First-principles data

Ni6Sn2GeSi (space group No. 187); PBEsol; magnetization M 0.00 μB per atom
V8Pt (space group No. 164); PBE; magnetization M 0.00 μB per atom
SrCaTi2O6 (space group Pmn21); r²SCAN; magnetization M 0.00 μB per atom
TlScF6 (space group No. 148); optB86b-vdW; magnetization M 0.00 μB per atom
YRh3B2 (space group No. 191); r2SCAN+rVV10; magnetization M 0.00 μB per atom
NaLaTe2 (space group No. 141); r2SCAN+rVV10; magnetization M 0.00 μB per atom
Li2CN2 (space group No. 139); r²SCAN; magnetization M 0.00 μB per atom
AlN; r2SCAN+rVV10; magnetization M 0.00 μB per atom
SrSeCl (space group No. 12); vdW-DF-cx; magnetization M 0.00 μB per atom
La5Ni2Ir3 (space group No. 71); PBEsol; magnetization M 0.00 μB per atom
CsSbF6 (space group No. 148); r²SCAN; magnetization M 0.00 μB per atom
YCo3 (space group No. 166); r²SCAN; magnetization M 1.01 μB per atom [experiment: saturation moment per atom = 0.3125 μB (polycrystal, 4.2 K, magnetisation isotherms to 10 T)]
CaCdN (space group P4/nmm); r2SCAN+rVV10 (remark: the magnetic order is undecided); magnetization M 0.04 μB per atom
PbCd2TiO6 (space group No. 146); r2SCAN+rVV10; magnetization M 0.00 μB per atom
Y4Ni4I (space group P-3m1); r2SCAN+rVV10 (remark: the magnetic order is undecided); magnetization M 0.00 μB per atom
Ti5Nb5Ge6 (space group No. 8); r²SCAN; magnetization M 0.00 μB per atom
BaSrTi2O6 (space group No. 225); r²SCAN; magnetization M 0.00 μB per atom
Co3ZnC (space group Pm-3m); PBE; magnetization M 0.21 μB per atom
Cd2ZnS3 (space group No. 36); r2SCAN+rVV10; magnetization M 0.00 μB per atom
Na3ErCl6 (space group No. 70); r2SCAN+rVV10 (remark: 4f moments left out); magnetization M 0.00 μB per atom
tetragonal CuI; r2SCAN+D4; magnetization M 0.00 μB per atom
zincblende AlP; r2SCAN+rVV10; magnetization M 0.00 μB per atom
La2RuTl (space group No. 123); r2SCAN+rVV10; magnetization M 0.00 μB per atom
BaIr2Ge2 (space group No. 139); PBE; magnetization M 0.00 μB per atom